Calculations on CoB2 [No. 191] with GGA-PBE yield a volume of 7.3 Å³/atom.
With r²SCAN, we obtain for YbAuSb [P63mc] a volume of 24.1 Å³/atom. In the lab, YbAuSb (P63mc) shows a volume of 22.87 Å³/atom (diffraction).
With r2SCAN+rVV10, we obtain for Nb2Br7F3 [C2] a volume of 28.6 Å³/atom.
With r2SCAN+rVV10, we obtain for Ba4CuO5 [No. 63] a volume of 19.1 Å³/atom.
Calculations on Ba2NiWO6 [P-3m1] with r2SCAN+U yield a volume of 14.6 Å³/atom. Measurements on Ba2NiWO6 (Fm-3m) find a volume of 13.11 Å³/atom (diffraction).
With r²SCAN, we obtain for SrMg2(PO4)2 [No. 147] a volume of 14.3 Å³/atom.
With r2SCAN+U, we obtain for Y3UO6 [No. 148] a volume of 15.7 Å³/atom.
Calculations on LuGe [No. 62] with r²SCAN yield a volume of 20.9 Å³/atom.
Calculations on IrPSe [No. 198] with rev-vdW-DF2 yield a volume of 16.6 Å³/atom.
Calculations on PbSnMo2S6 [No. 1] with r2SCAN+rVV10 yield a volume of 21.3 Å³/atom.
With HSEsol, we obtain for Rb2AgIBr2 [No. 62] a volume of 36.7 Å³/atom.
With r2SCAN+rVV10, we obtain for TiOSe [No. 59] a volume of 17.2 Å³/atom.